Simulation summary

* Eu₂Zr₂Si₃Sb₅ [P4̄m2]: PBE+U maximum spin magnetic moment on a single atom 6.750 μ_B
* beta-zirconium nitride chloride, at a pressure of 1.5 GPa: vdW-DF-cx cell volume per atom 16.6 A^3/atom; vs measured: ZrNCl (R-3m) at ambient pressure: volume = 17.29 Å³/atom (diffraction)
* Al4Sb3As [P-43m]: revPBE+D3(BJ) (remark: doubtful: it includes the strain energy of another functional's geometry) formation energy per atom -0.08 eV atom⁻¹
* LaPd3B [Pm-3m], at 4 GPa: LAK mean density of states in a window of roughly ±0.2 eV centred on EF 0.816 states/eV per atom
* LuIn₃ [Pm3̄m], (001) plane strained biaxially by -1.2%: PBEsol theoretical band gap Eg 0.00 eV; vs measured: unstrained LuIn3 (AuCu3 type, Pm-3m): band gap = 0 eV (a metal, no gap)
* W₂Zr₂S₅Se₃ [P3m1], constrained to the W₂Mo₂S₅Se₃ lattice: PBE+D3(BJ) theoretical band gap Eg 0.00 eV
* AlBN₂ [P4̄m2], (110) plane strained biaxially by +2%: PBEsol (remark: doubtful) electron effective mass m* 0.42 m_e
* rock-salt HfN [Fm-3m]: WC cell volume per atom 11.5 A^3/atom; vs measured: volume = 11.53 Å³/atom (diffraction)
* CoCu₃Al₃ [R3m]: MACE-MPA-0 (machine-learned potential) single-crystal elastic constant C44 43.07 GPa
* HfZrTi₂O₈ [Pm]: PBEsol shortest O–neighbor distance in the first coordination shell 1.898 angstrom, distance from oxygen to the furthest atom in its first coordination sphere 2.275 angstrom
* V₅FeO₉F₃ [Amm2]: r2SCAN maximum spin magnetic moment on a single atom 4.110 μ_B
* NbV₃O₈ [Cmmm], under +1.12% shear between [001] and [010]: MACE-MPA-0 (machine-learned potential) ΔE vs. the undeformed cell 0.356 meV atom⁻¹, τ 0.923 GPa
* delta-AuSn: PBEsol cell volume per atom 22.5 A^3/atom; vs measured: volume = 22.35 Å³/atom (diffraction)
* MgCdZn₆O₈ [Cm], (001) plane strained biaxially by +1%: PBEsol cell volume per atom 12.4 A^3/atom
* Pb₂SnCrS₆ [Amm2]: MACE-MPA-0 (machine-learned potential) (remark: without LO-TO splitting) maximum zone-center phonon frequency (no LO-TO splitting) 431 cm^-1
* pyrite-type ruthenium disulfide, -1.5% strain applied along the [111] axis: PET-OMAD-S (machine-learned potential) ΔE vs. the undeformed cell 2.412 meV atom⁻¹, σ (uniaxial, tension positive) -3.600 GPa
* TaWN₂ [P3m1]: r2SCAN formation energy per atom -0.65 eV atom⁻¹
* TlAlSSe [R3m], (0001) plane strained biaxially by +0.75%: optB88-vdW ΔE vs. the undeformed cell 0.932 meV atom⁻¹, mean in-plane stress σ∥ (positive = tensile) 0.847 GPa
* ordered MoSe₀.₅Te₁.₅ [P3m1]: HSE06@PBE theoretical minimum direct band gap 1.298 eV
* VNb₂TaO₈ [P2/m]: PBE (remark: doubtful) mean density of states in a window of roughly ±0.4 eV centred on EF 0.462 states/eV per atom
* Ti₂Fe₄SnC [P4/mmm]: PBE cell volume per atom 12.0 A^3/atom
* WSi₂O₆ [C222]: PBEsol (remark: doubtful) orientationally averaged effective hole mass (harmonic average) 1.206 m_e
* ordered NbSe₀.₅Te₁.₅, 2D slab, uniaxial strain of -0.8% parallel to the shortest primitive vector: r2SCAN electron work function 5.26 eV
* TaMoCSi [R3m]: LAK mean density of states in a window of roughly ±0.2 eV centred on EF 0.753 states/eV per atom, average electron speed at the Fermi level 4.007 10⁵ m/s
* GeTe (germanium telluride) [Fm3̄m], constrained to the MnTe lattice: PBEsol average nearest-neighbour interatomic distance 2.789 angstrom, mean Ge-site bond distance (CN = 6) 2.789 angstrom
* 24R-silicon carbide, at a pressure of 16 GPa: PBE orientationally averaged effective hole mass (harmonic average) 0.652 m_e; vs measured: SiC (4H, P63mc) at ambient pressure: hole mass = 1 m_e (density-of-states)
* In2GaAl2Sb5 [Cm]: PET-OMAD-S (machine-learned potential) Hill-averaged shear modulus GH 23.51 GPa, E_VRH 60.22 GPa
* GaAl₂Sb₃ [P3m1]: PET-OMAD-S+D3(BJ) (machine-learned potential) cell volume per atom 28.0 A^3/atom
* GeF₂ (germanium difluoride) [Pnma], (010) plane strained biaxially by +1.5%: LDA ΔE vs. the undeformed cell 0.872 meV atom⁻¹, mean in-plane stress σ∥ (positive = tensile) 0.603 GPa
* Cu₂VN₂Br [P6̄m2]: r2SCAN theoretical band gap Eg 0.00 eV
* ordered Mg₀.₂₅Zn₀.₇₅O [P3m1], (0001) plane strained biaxially by +0.8%: r2SCAN electron effective mass m* 0.24 m_e
* Rb₃As₅O₉ [P31m], constrained to the Cs₃As₅O₉ lattice: PBEsol low-frequency dielectric constant 8.7